First-principles data

PBEsol+DMFT predicts that GdPd2Si [Pnma] has a largest long-lived d-shell local moment in the paramagnetic state of 0.019 μB, a max. instantaneous d moment of 0.756 μB and a quasi-particle mass in units of the bare band mass of 1.011. GAM predicts that a neutral Cs vacancy (VCs) in Cs<sub>2</sub>NaMnH<sub>6</sub> [P-3m1] (cell size N<sub>atoms</sub> = 30) has a calculated maximum gap around the Fermi energy of 2.658 eV and a calculated HOMO-LUMO energy gap ΔE<sub>HL</sub> of 0.000 eV. GGA-PBEsol predicts that Ca<sub>2</sub>Co<sub>2</sub>GeN [Immm] has a V/N of 16.6 Å3/atom. HSE gives Ag3BiTe4 [Pmn21] a calculated E<sub>gap</sub> of 0.00 eV. HSE predicts that the (10-10) surface of α-UO3 [P-3m1] (13.0 Å film) has a calculated minimum vertical band gap of 3.201 eV. In experiments on bulk UO3 (P21), the band gap is 2.17 eV (experimental value quoted from Idriss). r²SCAN predicts that a CuBiSF<sub>2</sub>(100) slab [Cmcm] (5.8 Å thick) has an EA of 3.86 eV. PET-OMAD-S (machine-learned potential) predicts that the (100) surface of YRh2B2C [I4/mmm] (5.6 Å film) has a surface energy per unit area of 2.06 J/m². HSEsol predicts that a La<sub>8</sub>Al<sub>2</sub>Ge(100) slab [C2/m] (8.8 Å thick) has an electron work function of 2.73 eV. r²SCAN predicts that the (100) surface of Cs2RhF4Cl2 [I4/mmm] (6.9 Å film) has a calculated E<sub>gap</sub> of 0.64 eV. HSE predicts that a Sr<sub>2</sub>Au<sub>2</sub>Sb(010) slab [Immm] (9.9 Å thick) has an electron work function of 3.54 eV. HSE gives Na<sub>2</sub>ScAgF<sub>6</sub> [R3] a calculated maximum gap around the Fermi energy of 5.262 eV and a calculated HOMO-LUMO energy gap ΔE<sub>HL</sub> of 5.262 eV. r²SCAN predicts that Cd substituting for Ge in Ni2Ge [P63/mmc] (1 in 12) has a substitution energy of 1.15 eV. r²SCAN predicts that HfVSi<sub>2</sub>O<sub>7</sub> [C2] has a lattice constant a of 6.534 Å, a unit-cell parameter b of 8.485 Å and a cell length c of 4.715 Å. PET-OMAD-S (machine-learned potential) predicts that a neutral C vacancy (VC) (next to 6 Ta) in Ta<sub>2</sub>NbCN<sub>2</sub> [Cm] (36-atom supercell, elemental reference states) has a ΔE<sub>f</sub> of 2.13 eV. r²SCAN+D3(BJ)-ATM predicts that an isolated sheet of Sn<sub>4</sub>GeS<sub>4</sub>Se<sub>6</sub> [Cm] (1 ML) has an electron effective mass of 0.37 m₀. r²SCAN+SOC predicts that a La<sub>2</sub>BiTe(110) slab [I4<sub>1</sub>/amd] (9.2 Å thick) has a surface energy per unit area of 0.85 J/m². GGA-PBEsol gives a FeTeO<sub>3</sub>F(001) slab [P2<sub>1</sub>/c] (12.3 Å thick) (remark: not the ground state) a largest single-site spin moment (m<sub>max</sub>) of 3.722 μB. r²SCAN gives the (11-20) surface of Ca2MgO3 [P-3m1] (8.1 Å film) an EA of 1.25 eV. vdW-DF-cx predicts that a La<sub>3</sub>Pd<sub>2</sub>Sn<sub>4</sub>(010) slab [C2/m] (9.4 Å thick) has a N(E) within ~0.2 eV of E<sub>F</sub> of 0.677 states/eV per atom. r²SCAN predicts that a neutral I-on-Bi antisite in YbBi2O4I [P4/mmm] (32-atom cell, from the pure elements) (remark: doubtful) has a ΔE<sub>f</sub> of 3.24 eV. r²SCAN+rVV10 predicts that a Nb<sub>2</sub>RhCo(110) slab [P4/mmm] (4.0 Å thick) has a calculated E<sub>gap</sub> of 0.00 eV. r²SCAN+rVV10 gives Sn at the Ge position (SnGe) in La<sub>6</sub>SiGe<sub>2</sub>Se<sub>3</sub> [P-1] (1 in every 6 substituted) a substitution energy of 0.49 eV. HSE predicts that a Ba<sub>2</sub>PtAuAl<sub>4</sub>(010) slab [Amm2] (6.4 Å thick) has a N(E) within ~0.2 eV of E<sub>F</sub> of 0.423 states/eV per atom. HSE gives P at the C position (PC) in W<sub>2</sub>C (tungsten semicarbide) [Pbcn] (1 in every 8 substituted) a substitution energy of 2.53 eV. r²SCAN+SOC predicts that a Zr<sub>4</sub>C<sub>2</sub>SbS(11-20) slab [P-6m2] (8.5 Å thick) (remark: doubtful: it includes the strain energy of another functional's geometry) has a surface energy per unit area of 1.97 J/m². HISS predicts that Ca<sub>5</sub>Ag [C2/m] has a N(E) within ~0.4 eV of E<sub>F</sub> of 0.784 states/eV per atom. TPSS gives AlB2-type TaB2 [P6/mmm] a N(E) within ~0.4 eV of E<sub>F</sub> of 0.317 states/eV per atom. HSE predicts that Zn<sub>2</sub>ZrSn<sub>3</sub>O<sub>10</sub> [Cm] has a calculated E<sub>gap</sub> of 3.51 eV. r²SCAN+D3(BJ) predicts that an isolated sheet of Cu<sub>2</sub>SnCl<sub>6</sub> [R-3] (1 ML) has a cleavage energy E<sub>cl</sub> of 0.26 J/m². optB88-vdW predicts that Pb at the Sb position (PbSb) in Hf<sub>5</sub>GaSb<sub>3</sub> [P6<sub>3</sub>/mcm] (1 in every 12 substituted) (remark: doubtful: it includes the strain energy of another functional's geometry) has a substitution energy of 0.88 eV. HSE06+D3 gives HfTiZr<sub>2</sub>S<sub>8</sub> [C2] a volumetric mass density of 4.165 g/cm^3, an average distance from each atom to its closest neighbor of 2.477 Å, a lattice constant a of 11.92 Å, a unit-cell parameter b of 7.176 Å, a cell length c of 6.204 Å and a ∠(a, c) of the conventional cell of 90.02 °. MACE-MPA-0 (machine-learned potential) gives Lu<sub>4</sub>ZrTi<sub>3</sub>O<sub>14</sub> [R-3m] a bulk modulus B<sub>0</sub> of 187 GPa.